{"formula": "Cu₂GeO₄", "sg": "No. 12", "xc": "r2SCAN+U", "formation energy [eV/atom]": -1.19}
{"formula": "ordered Hg₀.₅Cd₀.₅Te", "sg": "No. 166", "xc": "r2SCAN+rVV10", "formation energy [eV/atom]": -0.21}
{"formula": "Cu₃InAlBi₃", "sg": "No. 1", "xc": "r2SCAN+rVV10", "formation energy [eV/atom]": -0.07}
{"formula": "Cu₄O", "sg": "No. 12", "xc": "r2SCAN meta-GGA", "formation energy [eV/atom]": -0.27}
{"formula": "TiW₃Si₂", "sg": "No. 178", "xc": "r2SCAN meta-GGA", "formation energy [eV/atom]": -0.34}
{"formula": "ScGeNbO6", "sg": "Pnc2", "xc": "r2SCAN meta-GGA", "formation energy [eV/atom]": -2.79}
{"formula": "CrIrSi₂", "sg": "No. 221", "xc": "r2SCAN meta-GGA", "formation energy [eV/atom]": -0.26}
{"formula": "WBi", "sg": "Pmma", "xc": "r2SCAN+rVV10", "formation energy [eV/atom]": 0.07}
{"formula": "Y₄GeN₃", "sg": "No. 194", "xc": "r2SCAN meta-GGA", "formation energy [eV/atom]": -1.64}
{"formula": "Lu₄FeSbO₁₀", "sg": "No. 6", "xc": "r2SCAN+U", "formation energy [eV/atom]": -3.12}
{"formula": "Hf3Si5", "sg": "Cmcm", "xc": "r2SCAN meta-GGA", "formation energy [eV/atom]": -0.44}
{"formula": "Cs₁₀Pt₃Ge₄", "sg": "No. 121", "xc": "r2SCAN meta-GGA", "formation energy [eV/atom]": -0.12}
{"formula": "Bi₂PoTe₂", "sg": "No. 12", "xc": "r2SCAN+rVV10", "formation energy [eV/atom]": -0.24}
{"formula": "InGaS₃", "sg": "No. 9", "xc": "r2SCAN+rVV10", "formation energy [eV/atom]": -0.76}
{"formula": "InF₂", "sg": "No. 10", "case": "non-spin-polarized", "xc": "r2SCAN+rVV10", "formation energy [eV/atom]": -2.51}
{"formula": "ordered Ge₀.₅Si₀.₅Se₂", "sg": "No. 111", "xc": "r2SCAN+rVV10", "formation energy [eV/atom]": -0.35}
{"formula": "SrZr2VN5", "sg": "Pnma", "xc": "r2SCAN+rVV10", "formation energy [eV/atom]": -1.63}
{"formula": "Ti₃AlP₄", "sg": "No. 10", "xc": "r2SCAN+rVV10", "formation energy [eV/atom]": -0.96}
{"formula": "Nb₂VS₄", "sg": "No. 51", "xc": "r2SCAN meta-GGA", "formation energy [eV/atom]": -1.37}
{"formula": "GaHF₄", "sg": "No. 161", "xc": "r2SCAN+rVV10", "formation energy [eV/atom]": -2.48}
{"formula": "alpha-As₂Se₃", "xc": "r2SCAN+D4", "formation energy [eV/atom]": -0.14, "measured": "formation enthalpy = -85.9 kJ/mol, or -0.178 eV per atom (at 298 K, by fluorine combustion calorimetry)"}
{"formula": "Mn₆ZnGeN₂", "sg": "No. 59", "xc": "r2SCAN meta-GGA", "formation energy [eV/atom]": -0.36}
{"formula": "InRhTiO5", "sg": "P21/c", "xc": "r2SCAN meta-GGA", "formation energy [eV/atom]": -2.08}
{"formula": "CaIn2", "sg": "P63/mmc", "xc": "revTPSS", "formation energy [eV/atom]": -0.46}